{"compound": "Cs2Se", "space_group": "Fdd2, no. 43", "system": "(010) face, 19.2 Å film", "method": "r²SCAN", "calculated energy band gap [eV]": 2.08}
{"compound": "MnFe3Ni", "space_group": "R3m", "system": "(11-20) surface, 7.3 Å film", "method": "r²SCAN", "calculated energy band gap [eV]": 0.00}
{"compound": "GeSnTe2", "space_group": "Fdd2, no. 43", "system": "(100) face, 10.8 Å film", "method": "LDA", "calculated energy band gap [eV]": 0.21}
{"compound": "Fe3Co", "space_group": "P4/nmm", "system": "(100) surface, 4.2 Å film", "method": "HSE06", "calculated energy band gap [eV]": 0.00}
{"compound": "Pd8AuSn6", "space_group": "R-3", "system": "(11-20) surface, 7.8 Å film", "method": "PBEsol", "calculated energy band gap [eV]": 0.00}
{"compound": "Be8O7Se", "space_group": "P3m1, no. 156", "method": "DD-RSH-CAM", "calculated energy band gap [eV]": 7.04}
{"compound": "AuCuHfIn", "space_group": "F-43m, no. 216", "system": "(110) face, 6.9 Å film", "method": "HSE06", "calculated energy band gap [eV]": 0.00}
{"compound": "Ta4OsRu3", "space_group": "C2", "method": "r²SCAN", "calculated energy band gap [eV]": 0.00}
{"compound": "MgCdZn3Te5", "space_group": "Cm", "system": "(010) surface, 4.4 Å film", "method": "r²SCAN", "calculated energy band gap [eV]": 2.82}
{"compound": "In3Se4", "space_group": "R-3m", "system": "sheet, 2 layers", "measured": "In3Se4 (phase not stated): optical gap 0.55 eV (approximate, self-doped n-type)", "method": "HISS", "calculated energy band gap [eV]": 0.00}
{"compound": "CdInSbSe", "system": "(11-20) film, about 9 Å thick (on the ordered crystal's own axes), with P for the outermost Sb", "method": "HISS+SOC", "calculated energy band gap [eV]": 1.91}
{"compound": "Ag2Se", "space_group": "Pnma, no. 62", "measured": "Ag2Se (P212121): band gap 0.2 eV (polycrystal)", "method": "r²SCAN", "remark": "doubtful: so small a gap may close between the k-points", "calculated energy band gap [eV]": 0.08}
{"compound": "GdMg3", "space_group": "Fm-3m, no. 225", "system": "(110) face, 5.1 Å film", "method": "HSE06", "remark": "not the ground state", "calculated energy band gap [eV]": 0.00}
{"compound": "AgCl6Tl2V", "system": "(10-10) slab, about 12 Å thick (on the ordered crystal's own axes), with F for the outermost Cl", "method": "PBEsol", "calculated energy band gap [eV]": 0.00}
{"compound": "CuRh5", "space_group": "P4/mmm, no. 123", "method": "MGGAC", "calculated energy band gap [eV]": 0.00}
{"compound": "Sn2Ta", "space_group": "P6_222, no. 180", "system": "(11-20) face, 8.9 Å film", "method": "HSE06", "calculated energy band gap [eV]": 0.00}